[DFT (r2SCAN)] (301)-oriented InTm2Si2 surface in P4/mbm, No. 127: surface energy = 1.1 J/m²
[DFT (r2SCAN)] Ni3CoH4 in Pm-3m, No. 221: magnetic moment = 0.0 μB per atom
[DFT (r2SCAN)] BiHg3 in P4/mmm, No. 123: density = 11.30 g/cm³, cohesive energy = 0.89 eV/atom, states at Fermi level = 0.291 per eV per atom
[DFT (r2SCAN)] (10-11)-oriented SiC surface in R-3m, No. 166: surface energy = 3.2 J/m²; vs experimental value: SiC (phase not stated): mean surface energy 2.8 J/m² (ceramic)
[DFT (r2SCAN)] zinc-blende CdTe: computed least direct gap = 1.16 eV; vs experimental value: band gap 1.56 eV (bulk)
[r2SCAN+rVV10] GeSi3 in P-3m1: volume = 21 Å³ per atom
[r2SCAN+rVV10] MnAgF9 in P-3, No. 147 (remark: the magnetic order is undecided): largest atomic moment = 2.18 μB, magnetisation = 0.26 T, lead of parallel spins over the best other order = 0.1 meV per magnetic atom
[DFT (r2SCAN)] (20-21)-oriented Ru2B surface in P63/mmc, No. 194: surface energy = 2.9 J/m²
[DFT (r2SCAN)] ZrGa5ZnN7 in P21, No. 4: magnetic moment = 0.0 μB per atom
[r2SCAN+rVV10] HfAg2Cl6 in P-31m, No. 162: computed least direct gap = 3.14 eV, computed band gap with spin-orbit coupling = 2.93 eV
[DFT (r2SCAN)] Mo4Cr4Mn4Si23 in C2, (001) surface, no spin: surface energy = 2.0 J/m²
[hybrid DFT (HSE06)] InAuTe2 in P-4m2, No. 115: computed band gap = 0.0 eV
[DFT (r2SCAN)] Al30MnGeO48 in P1, No. 1 (remark: the magnetic order is undecided): largest atomic moment = 4.00 μB
[DFT (r2SCAN)] ThLa3O6I in Cmcm, No. 63: density = 6.27 g/cm³, energy above competing phases = 44 meV/atom, cohesive energy = 6.89 eV/atom
[DFT (r2SCAN)] Ba6Ge2O in P21/c, No. 14: shear modulus = 12 GPa, Young's modulus = 31 GPa
[DFT (r2SCAN)] (100)-oriented Ga7Pd16Zr6 surface in Fm-3m, No. 225: surface energy = 1.7 J/m²
[DFT (r2SCAN)] Co2Ta4C in Fd-3m, No. 227: shear modulus = 126 GPa, Young's modulus = 324 GPa
[r2SCAN+rVV10] matlockite-type SrIF: volume = 26 Å³ per atom
[RPA, on RPBE's structures] (0001)-oriented Al2Zn7Mg12 surface in P-3, No. 147, sites: 1: adsorption energy of Cl in the RPA = -1.90 eV, adsorption energy of OH in the RPA = -1.77 eV, adsorption energy of Cl less that of OH in the RPA = -0.13 eV
[a search for surface states (r2SCAN)] BaGeSiO5 in P212121, No. 19: computed part of the gap that surface states fill = 0.07 eV, computed reach of filled surface states into the gap = 0.03 eV, computed reach of empty surface states into the gap = 0.03 eV
[hybrid DFT (HSE06)] CaB3N in P21/c, No. 14: computed least direct gap = 1.88 eV
[r2SCAN+rVV10] RbSiH2F3 in R3m, No. 160: magnetic moment = 0.0 μB per atom
[r2SCAN+D4] (010)-oriented HgN2O6 surface in Ccce, No. 68, differently terminated (remark: perhaps lowered by a distortion): surface energy = 0.3 J/m²
[DFT (r2SCAN)] OsCuO4 in I41md, No. 109: density = 8.50 g/cm³, energy above competing phases = 35 meV/atom, cohesive energy = 4.84 eV/atom, states at Fermi level = 0.38 per eV per atom
[hybrid DFT (HSE06)] BiCa2At in P63/mmc, No. 194: computed band gap = 1.2 eV
[DFT (r2SCAN)] (01-18)-oriented Ru4WZrLu2 surface in R-3m, No. 166: surface energy = 2.1 J/m²
[RPBE] (010)-oriented RhTmGe surface in Pnma, No. 62: adsorption energy of C by RPBE = 2.11 eV
[r2SCAN+U] MnSc2O4 in Fd-3m: density = 4.01 g/cm³, energy above competing phases = 0 meV/atom
[r2SCAN+rVV10] Ti3Te2S4 in P-3m1, No. 164: volume = 22 Å³ per atom
[vdW-DF3-opt2] B2S3 in Cm, No. 8: volume = 18 Å³ per atom; vs experimental value: B2S3 (P21/c): volume 20.04 Å³/atom (diffraction)
[DFT (r2SCAN)] LaThRu2 in Pmmn: mean surface energy of the equilibrium shape = 0.81 J/m², share of the equilibrium shape on its main form of face = 44 %, flatness of the equilibrium shape = 1.73, elongation of the equilibrium shape = 1.12, sphericity of the equilibrium shape = 0.86, formation energy of a 5 nm particle = -0.151 eV per atom
[DFT (r2SCAN)] TlTi6B11 in R-3m, No. 166: density = 5.88 g/cm³, energy above competing phases = 28 meV/atom, cohesive energy = 6.46 eV/atom, states at Fermi level = 0.21 per eV per atom